{"compound": "CsSnS₃", "space_group": "P1̄, #2", "method": "r2SCAN+rVV10", "V/N [Å^3/atom]": 30.2}
{"compound": "RbOs₂O₆ beta-pyrochlore", "method": "PBEsol", "V/N [Å^3/atom]": 14.3, "expt.": "volume = 14.34 Å³/atom (2 K, diffraction)"}
{"compound": "Li₂CuW₂O₈", "space_group": "P1̄, #2", "method": "r2SCAN+U", "V/N [Å^3/atom]": 10.7, "expt.": "volume = 10.64 Å³/atom (diffraction)"}
{"compound": "CuMn₃Br₈", "space_group": "C2/m, #12", "method": "r2SCAN+U+rVV10", "V/N [Å^3/atom]": 26.2}
{"compound": "CdAlSbS", "space_group": "Pmn21", "method": "r2SCAN+rVV10", "V/N [Å^3/atom]": 26.8}
{"compound": "Tm₄ZrN₅", "space_group": "C2/m, #12", "method": "r2SCAN", "V/N [Å^3/atom]": 13.2}
{"compound": "GaSbSe₃", "space_group": "Pnma, #62", "method": "HSE06+D3", "V/N [Å^3/atom]": 24.3}
{"compound": "BaRh₅As₃", "space_group": "Cmcm, #63", "method": "r2SCAN", "V/N [Å^3/atom]": 17.8}